First-principles data

compound  symmetry  system  functional  remark  result  experiment
omega-Zr  -  -  DFT-r2SCAN  -  frequency of the lowest Γ-point optical mode (negative values denote imaginary frequencies) 88.34 cm⁻¹  -
wurtz-stannite Cu2ZnSiS4  -  -1.5% isotropic strain within the (001) plane  DFT-r2SCAN  -  volume per atom 18 Å³ per atom  unstrained Cu2ZnSiS4 (Pmn21): volume = 18.26 Å³/atom (296 K, diffraction)
Y3Sc2AlN6  C2/m, monoclinic  -  DFT-HSE06  -  theoretical band gap E_g 1.3 eV  -
La2AsTe  C2/m, monoclinic  -  DFT-HSE06  -  volume per atom 32 Å³ per atom  -
CsI2  C2/m  +6.75% shear strain between [010] and [100]  HSEsol  -  theoretical E_g^dir 2.489 eV; strain-induced change in total energy 1.802 meV atom⁻¹; stress in shear 0.160 GPa  -
AlB4N5  I-4m2, tetragonal  -  DFT-r2SCAN  -  volume per atom 7 Å³ per atom  -
BaMg5P4  P-3m1, trigonal  +2.25% [1-100] uniaxial strain  DD-r²SCANH  -  theoretical E_g^dir 2.467 eV  -
chalcopyrite CuInSe2  I-42d, tetragonal  -  DFT-HSE06  -  theoretical band gap E_g 0.8 eV  band gap = 1.05 eV (chalcopyrite)
Mn8BC3  P422, tetragonal  -  DFT-HSE06  -  volume per atom 8 Å³ per atom  -
Li2PbGeS4  I-42m, tetragonal  -  DD-r²SCANH  -  theoretical E_g^dir 3.478 eV  -
WMn2Ga  Fm-3m, cubic  -  OFR2  -  magnetization M 0.2 μB per atom  -
LuZr3Al8  P3m1  -  r²SCAN+D3(BJ)  -  volume per atom 18 Å³ per atom  -
Ba2LaBiO6  Fm-3m, cubic  -  rMS-RPBEl  -  volume per atom 18 Å³ per atom  -
MoSSe  P21/m, monoclinic  -  DFT (LDA)  doubtful: it includes the strain energy of another functional's geometry  formation energy from the elements -0.8 eV per atom  -
elpasolite Cs2KCuF6  -  -2.4% biaxial strain parallel to (111), zero out-of-plane strain  DFT-r2SCAN  -  theoretical band gap E_g 2.2 eV  -
CdLaYAl  F-43m, cubic  -  LAK  -  formation energy from the elements -0.4 eV per atom  -
RbNaAuAs  Ama2, orthorhombic  -  PET-OMAD-S (machine-learned potential)  without LO-TO splitting  highest-frequency Γ mode without LO–TO splitting 217 cm⁻¹  -
alpha-SnS  Pnma, orthorhombic  at a pressure of 1.5 GPa  PET-OMAD-S (machine-learned potential)  -  volume per atom 22 Å³ per atom  SnS (Pnma) at ambient pressure: volume = 24.31 Å³/atom (diffraction)
Pt4Au  R-3m, rhombohedral  -  OFR2  -  electronic DOS in a window of about ±0.2 eV centered on the Fermi energy 1.446 states/eV per atom  -
CaMgS2O8  R-3, rhombohedral  -  PET-MAD-S 1.6+D3(BJ) (machine-learned potential)  -  C44 44.84 GPa; ν_H 0.268; longitudinal sound speed in the polycrystalline material 6.459 km/s; polycrystalline shear wave velocity 3.638 km/s; Debye temperature (elastic) 543.5 K  -
Na2ZnHfSeS3  Cm, monoclinic  -  DFT-PBEsol  -  frequency of the lowest Γ-point optical mode (negative values denote imaginary frequencies) 59.02 cm⁻¹; orientationally averaged electronic relative permittivity ε_r,∞ 4.511; directionally averaged long-wavelength refractive index 2.124  -
CrB-type NiB  -  -4.5% uniaxial deformation along [010], cell otherwise fixed  DFT-r2SCAN  -  average nearest-neighbor distance ⟨d_NN⟩ 1.875 Å; shortest B–neighbor distance in the first coordination shell 1.759 Å; longest B bond length in the first coordination shell 1.759 Å  -
Ga5AlPBi5  P3m1, trigonal  -  PET-OMat-S (machine-learned potential)  -  bulk modulus B_0 37 GPa  -
TiW2MoS2Se6  Pmm2, orthorhombic  -  HSE06+D3(BJ)  -  theoretical band gap E_g 0.0 eV  -